| Compound | Symmetry | Case | expt. | Method | Remark | Result |
|---|---|---|---|---|---|---|
| ferroelectric LiTaO3 | R3c | (11-20) surface, 10.3 Å film | - | HSE06@PBE | - | ionization potential 8.0 eV |
| Si3As4 | P-43m, no. 215 | - | - | DFT (PBE) | - | longitudinal speed of sound in a polycrystal 5.140 km/s; transverse speed of sound in a polycrystal 3.046 km/s; elastic Debye temperature 357.6 K |
| γ-TiCu | P4/nmm, no. 129 | (001) face, 5.8 Å thick film | - | DFT (PBE) | doubtful: it includes the strain energy of another functional's geometry | surface energy 2.6 J/m2 |
| HfTiCSi | Pmc21 | (010) surface, 9.6 Å film | - | DFT-LDA | - | work function 4.2 eV |
| LaScBiAlO6 | R3 | - | - | r2SCANh | - | calculated band gap 3.5 eV |
| tin(IV) oxide | P3221, no. 154 | (0001) face, 10.6 Å thick film | - | r2SCAN+rVV10 | doubtful: it includes the strain energy of another functional's geometry | surface energy 0.6 J/m2 |
| ordered AlP0.5As0.5 | P3m1, no. 156 | Al-site Ge (site 3 of 6), 1 of 24 replaced | - | DFT (PBEsol) | doubtful: the moment doesn't fit the electron count, so bands are partly filled on this k-mesh | net spin moment of the cell 0.556 μB; largest spin moment on one atom 0.067 μB |
| Th | Fm-3m | - | - | r2SCAN meta-GGA | - | density of states within about 0.4 eV of the Fermi level 1.228 states/eV per atom |
| wurtzite aluminium arsenide | P63mc, no. 186 | (11-20) face, 8.1 Å thick film | AlAs (zincblende, F-43m): electron affinity 3.5 eV (298 K) | MS2 | - | electron affinity 3.8 eV |
| GaIn3As4 | R3m | (11-20) surface, 4.3 Å film | - | HSE06+D3(BJ)-ATM | - | ionization potential 5.6 eV |
| chalcopyrite cadmium tin diarsenide | - | (110) face, 8.6 Å thick film | - | PBE+D3 | doubtful: it includes the strain energy of another functional's geometry | surface energy 0.6 J/m2 |
| Si2CGe | P3m1, no. 156 | - | - | DFT (PBEsol) | - | lattice constant a 3.439 Å; lattice constant c 11.77 Å |
| GeTi2SnO8 | R3m | - | - | MS2 | doubtful: it includes the strain energy of another functional's geometry | energy of mixing from GeTi3O8 and GeSn3O8 in the R3m structure -9.475 meV/atom |
| GeSi2C2Sn | Cm | - | - | DFT (PBEsol) | - | volume 15 Å³/atom |
| ordered Mg0.25Zn0.75O | Pm-3m, no. 221 | neutral Mg antisite on the Zn site, 32-atom host supercell | - | DFT (PBE) | - | mean outward shift of the defect site's first shell of neighbours -0.023 Å; largest shift of a host atom 0.025 Å |
| ordered Ta0.5Nb0.5Al3 | P4/mmm, no. 123 | Nb-site Zr, 1 of 4 replaced | - | DFT (PBEsol) | - | lattice constant a 3.835 Å; lattice constant c 8.579 Å; mean distance from the doped site to its 12 nearest neighbours 2.846 Å; change in volume per atom 1.209 % |
| ordered SnS1.5Se0.5 | Cm, no. 8 | free-standing 2D crystal, number of layers: 1 | - | DFT-LDA | doubtful | ionization potential 6.6 eV |
| ordered InP0.75As0.25 | Cm, no. 8 | (010) face, 4.2 Å thick film | - | PET-MAD-S 1.6 (machine-learned potential) | - | surface energy 0.5 J/m2 |
| ordered PbSe0.2Te0.8 | R-3m, no. 166 | - | - | DFT (PBEsol) | without LO-TO splitting | highest zone-center phonon 130 cm-1 |
| diindium pentatelluride | Cmc21, no. 36 | free-standing 2D crystal, layer count 2 | - | PBE0@PBE | - | calculated smallest direct gap 2.373 eV |
| Ge3Si7 | Cm | As substituting for Si (site 6 of 7), 1 in 21 | - | DFT (PBE) | - | substitution energy 0.5 eV |
| ordered W0.5Mo0.5N | P63/mmc, no. 194 | neutral N vacancy, 32-atom host supercell | - | DFT (PBEsol) | - | density of states within about 0.4 eV of the Fermi level 0.400 states/eV per atom |
| vacancy-ordered double perovskite cesium chlorostannate | - | - | refractive index 1.672 (powder, at 589 nm, grain immersion in white light) | DFT (PBEsol) | - | mean electronic relative permittivity 2.976; long-wavelength refractive index (mean over directions) 1.725; birefringence (extraordinary less ordinary index) 0.000 |
| InGaAlN3 | Cm, no. 8 | - | - | DFT (PBEsol) | - | shortest distance between two atoms 1.884 Å |